Computed values

Task: estimate the MACE-MPA-0 (machine-learned potential) result for ScGaO3 in Cm.
Answer: volume 11.7 Å³ per atom

Task: estimate the LDA result for RbScCuN2 in P-4m2.
Answer: volume 17.6 Å³ per atom

Q: What does GFN1-xTB (tight binding) give for trigonal SnSi5 in P3m1 ((0001) in-plane biaxial strain of -1.2%)?
A: The volume is 23.0 Å³ per atom.

Q: What does SevenNet-l3i5 (machine-learned potential) give for rhombohedral GaAlSb2 in R3m ([0001] axis strained uniaxially by -2.25%)?
A: The volume is 29.6 Å³ per atom.

Task: estimate the PBE+SOC result for Se in P3121 (remark: doubtful: it relaxed to a cell whose proportions differ from the given one's by over 8%).
Answer: volume 29.9 Å³ per atom
As measured, it has a volume of 27.26 Å³/atom (diffraction).

Q: What does PBE give for tetragonal Ba5Cl2Br8 in P4/n?
A: The volume is 37.5 Å³ per atom.

Task: estimate the r2SCAN result for PbSrTi2O6 in P-6m2.
Answer: volume 13.5 Å³ per atom

Q: What does PET-MAD-S 1.6 (machine-learned potential) give for monoclinic Nb3CN2 in C2/m?
A: The volume is 11.0 Å³ per atom.

Task: estimate the WC result for rhombohedral InGaN2 in R3m.
Answer: volume 13.7 Å³ per atom

Task: estimate the PBE+U result for monoclinic Rb4NiV2O6 in C2/m.
Answer: volume 20.4 Å³ per atom

Q: What does PBE give for monoclinic LaTiFe4Si4 in C2/m ([010] axis strained uniaxially by +1.5%)?
A: The volume is 14.7 Å³ per atom.

Task: estimate the SevenNet-l3i5+D3(BJ) (machine-learned potential) result for Pb2ZrTiO6 in Pmm2 (+1.6% biaxial strain in the (001) plane).
Answer: volume 14.0 Å³ per atom

Task: estimate the PBE result for tetragonal Ba2FeTaO6 in P4/mmm ((001) in-plane biaxial strain of +1.5%) (remark: not the ground state).
Answer: volume 14.0 Å³ per atom

Q: What does PBEsol give for hexagonal GaAs in P6_3/mmc (at 8 GPa)?
A: The volume is 17.4 Å³ per atom.
In experiments on GaAs (F-43m) at ambient pressure, the volume is 22.59 Å³/atom (diffraction).

Q: What does vdW-DF give for Li2LaBiS4 in C2/m?
A: The volume is 23.7 Å³ per atom.

Task: estimate the GFN1-xTB (tight binding) result for InGa5N6 in P31m.
Answer: volume 13.5 Å³ per atom

Q: What does PBEsol give for orthorhombic LaNiZn2 in Cmmm ([010] axis strained uniaxially by +1.2%)?
A: The volume is 18.8 Å³ per atom.

Task: estimate the MACE-MPA-0 (machine-learned potential) result for hexagonal Cs6AuCuO2 in P-6m2 ((0001) in-plane biaxial strain of +0.5%).
Answer: volume 39.8 Å³ per atom

Q: What does PBEsol give for tetragonal YBaCuFeO5 in P4mm?
A: The volume is 12.5 Å³ per atom.

Q: What does PBEsol give for monoclinic BaCaMg4As4 in P2/m?
A: The volume is 24.9 Å³ per atom.

Q: What does PBE+D3(BJ) give for rhombohedral Al4As3Sb in R3m ((0001) in-plane biaxial strain of +2%)?
A: The volume is 25.0 Å³ per atom.

Q: What does r2SCAN give for monoclinic In3Ag5O4 in C2/m (at 6 GPa)?
A: The volume is 17.4 Å³ per atom.

Task: estimate the LDA result for monoclinic Ga3AlB2N6 in Cm.
Answer: volume 9.1 Å³ per atom

Task: estimate the r2SCAN result for cubic RbPbI3.
Answer: volume 50.9 Å³ per atom

Q: What does PBE+D3(BJ) give for rhombohedral InGaSeTe in R3m?
A: The volume is 29.6 Å³ per atom.

Task: estimate the PBEsol result for orthorhombic NaLaSi4 in Pmmm.
Answer: volume 20.8 Å³ per atom

Q: What does PBEsol give for Hf2Ti2CrC5 in R-3m (+1% biaxial strain in the (0001) plane)?
A: The volume is 10.6 Å³ per atom.

Task: estimate the SevenNet-0 (machine-learned potential) result for tetragonal MgZn5Sb4 in P-42m (at 4.5 GPa).
Answer: volume 24.3 Å³ per atom

Q: What does LDA give for trigonal ZnHgTe2 in P3m1?
A: The volume is 30.5 Å³ per atom.

Q: What does PET-MAD-S 1.6 (machine-learned potential) give for ScGaAl2N4 in Pm (-0.8% biaxial strain in the (001) plane)?
A: The volume is 11.5 Å³ per atom.

Task: estimate the PBE result for Fe2Pt3Ni3 in Cmmm (-1.5% uniaxial strain along [010]).
Answer: volume 13.1 Å³ per atom

Task: estimate the r2SCAN result for tetragonal CsFeBr4 in P4/mmm.
Answer: volume 36.1 Å³ per atom
Experimentally, CsFeBr4 (Pnma) has a volume of 36.72 Å³/atom (299 K, diffraction).